We ran PET-OMAD-S (machine-learned potential) on Mo2Ga2C (P6_3/mmc) and found that its bulk modulus is 136 GPa. When it is measured, the bulk modulus is 139 GPa (synchrotron X-ray diffraction in a diamond anvil cell). We ran MACE-MPA-0 (machine-learned potential) on SrCaNb2O6 (P4/mmm) and found that its bulk modulus is 181 GPa.